Compound, Symmetry, Theory, Result, lab value
LaScO2S, P4mm, DFT (r2SCAN), refractive index n⊥ for polarisation normal to c 2.171; refractive index for polarisation parallel to the c-axis 2.142, -
BaSrCaWO6, Cm, DFT (r2SCAN), "n for E ∥ (θ = 43° from z, φ = 0° from x) 2.019; refractive index nb (E ∥ b) 2.019; n for E ∥ (θ = 47° from z, φ = 180° from x) 2.024", -
AgSiP, R3m, DFT (r2SCAN), refractive index n⊥ for polarisation normal to c 3.485; refractive index for polarisation parallel to the c-axis 3.345, -
Ho3TaO7, C2221, DFT (r2SCAN), refractive index for polarisation parallel to the a-axis 2.065; refractive index nb (E ∥ b) 2.067; refractive index for polarisation parallel to the c-axis 2.022, -
MgSnAsP, I212121, DFT (r2SCAN), refractive index for polarisation parallel to the a-axis 2.941; refractive index nb (E ∥ b) 2.935; refractive index for polarisation parallel to the c-axis 3.041, -
CuMg2AlSe4, I-42m, DFT (r2SCAN), refractive index n⊥ for polarisation normal to c 2.345; refractive index for polarisation parallel to the c-axis 2.280, -
barium copper tin selenide, Ama2, DFT (r2SCAN), refractive index for polarisation parallel to the a-axis 2.974; refractive index nb (E ∥ b) 2.761; refractive index for polarisation parallel to the c-axis 3.080, -
GaAl2As3, Cc, DFT (r2SCAN), "refractive index nb (E ∥ b) 3.024; n for E ∥ (θ = 74° from z, φ = 180° from x) 3.024; n for E ∥ (θ = 16° from z, φ = 0° from x) 3.026", -
Ge3(PO4)F3, P1, DFT (r2SCAN), "n for E ∥ (θ = 34° from z, φ = 139° from x) 1.687; n for E ∥ (θ = 84° from z, φ = 40° from x) 1.706; n for E ∥ (θ = 57° from z, φ = −54° from x) 1.731", -
caesium dihydrogen arsenate, Fdd2, DFT (r2SCAN), refractive index for polarisation parallel to the a-axis 1.549; refractive index nb (E ∥ b) 1.571; refractive index for polarisation parallel to the c-axis 1.540, "CsH2AsO4 (I-42d): refractive index 1.554 (single crystal, in the basal plane), refractive index 1.57 (single crystal, at 347 nm, along c, 293 K)"
YIn(PO4)2, I-4m2, DFT (r2SCAN), refractive index n⊥ for polarisation normal to c 1.761; refractive index for polarisation parallel to the c-axis 1.851, -
ZnBeTe2, Pna21, DFT (r2SCAN), refractive index for polarisation parallel to the a-axis 2.680; refractive index nb (E ∥ b) 2.701; refractive index for polarisation parallel to the c-axis 2.727, -
BaB5O7F3, Cmc21, DFT (r2SCAN), refractive index for polarisation parallel to the a-axis 1.567; refractive index nb (E ∥ b) 1.457; refractive index for polarisation parallel to the c-axis 1.546, -
Sr5(BO3)3Br, C2221, DFT (r2SCAN), refractive index for polarisation parallel to the a-axis 1.743; refractive index nb (E ∥ b) 1.726; refractive index for polarisation parallel to the c-axis 1.729, -
SrMg2Al2N4, Cm, DFT (r2SCAN), "refractive index nb (E ∥ b) 2.159; n for E ∥ (θ = 34° from z, φ = 180° from x) 2.206; n for E ∥ (θ = 56° from z, φ = 0° from x) 2.223", -
Al2Si2O5(OH)4, P1, DFT (r2SCAN), "n for E ∥ (θ = 87° from z, φ = −148° from x) 1.564; n for E ∥ (θ = 82° from z, φ = −58° from x) 1.570; n for E ∥ (θ = 9° from z, φ = 100° from x) 1.579", -
Na4SnSe4, P-421c, r2SCAN and r2SCAN+rVV10, refractive index n⊥ for polarisation normal to c 2.115; refractive index for polarisation parallel to the c-axis 2.096, -
CdZnTe2, R3m, DFT (r2SCAN), refractive index n⊥ for polarisation normal to c 2.778; refractive index for polarisation parallel to the c-axis 2.792, -
ZnInGaSeS3, P1, DFT (r2SCAN), "n for E ∥ (θ = 85° from z, φ = −142° from x) 2.379; n for E ∥ (θ = 43° from z, φ = 123° from x) 2.396; n for E ∥ (θ = 48° from z, φ = −48° from x) 2.406", -
AlTa3(PO4)6, R3, DFT (r2SCAN), refractive index n⊥ for polarisation normal to c 1.739; refractive index for polarisation parallel to the c-axis 1.709, -
Zn2SiO5, Imm2, DFT (r2SCAN), refractive index for polarisation parallel to the a-axis 1.708; refractive index nb (E ∥ b) 1.636; refractive index for polarisation parallel to the c-axis 1.631, -
BaAu2SnSe3S, P1, r2SCAN and r2SCAN+rVV10, "n for E ∥ (θ = 51° from z, φ = 137° from x) 2.468; n for E ∥ (θ = 82° from z, φ = −126° from x) 2.653; n for E ∥ (θ = 40° from z, φ = −27° from x) 2.875", -
Ag2AlAsSe4, I-4, DFT (r2SCAN), refractive index n⊥ for polarisation normal to c 3.006; refractive index for polarisation parallel to the c-axis 2.974, -
TiP2Se6, R3, DFT (r2SCAN), refractive index n⊥ for polarisation normal to c 3.218; refractive index for polarisation parallel to the c-axis 2.488, -
WMo2Se2S4, P3m1, DFT (r2SCAN), refractive index n⊥ for polarisation normal to c 3.789; refractive index for polarisation parallel to the c-axis 2.304, -
aluminum orthotantalate, Pnc2, DFT (r2SCAN), refractive index for polarisation parallel to the a-axis 2.055; refractive index nb (E ∥ b) 2.136; refractive index for polarisation parallel to the c-axis 2.045, -
BN, Fmm2, r2SCAN and r2SCAN+rVV10, refractive index for polarisation parallel to the a-axis 2.110; refractive index nb (E ∥ b) 1.617; refractive index for polarisation parallel to the c-axis 2.117, "BN (P63/mmc): refractive index 2.0501 (single crystal, at 589 nm, in the basal plane, imaging spectroscopic ellipsometry), refractive index 1.5364 (single crystal, at 589 nm, along c, imaging spectroscopic ellipsometry)"
Lu3TaO7, C2221, DFT (r2SCAN), refractive index for polarisation parallel to the a-axis 2.082; refractive index nb (E ∥ b) 2.090; refractive index for polarisation parallel to the c-axis 2.037, -
Ag2MgGeS4, I-4, DFT (r2SCAN), refractive index n⊥ for polarisation normal to c 2.411; refractive index for polarisation parallel to the c-axis 2.353, -
defect chalcopyrite mercury indium selenide, -, r2SCAN and r2SCAN+rVV10, refractive index n⊥ for polarisation normal to c 2.787; refractive index for polarisation parallel to the c-axis 2.751, -
Be2Sn2As3P, C2, DFT (r2SCAN), "n for E ∥ (θ = 79° from z, φ = 0° from x) 3.242; refractive index nb (E ∥ b) 3.362; n for E ∥ (θ = 11° from z, φ = 180° from x) 3.366", -
Ba3ZnB5O10(PO4), Pmn21, DFT (r2SCAN), refractive index for polarisation parallel to the a-axis 1.712; refractive index nb (E ∥ b) 1.697; refractive index for polarisation parallel to the c-axis 1.677, -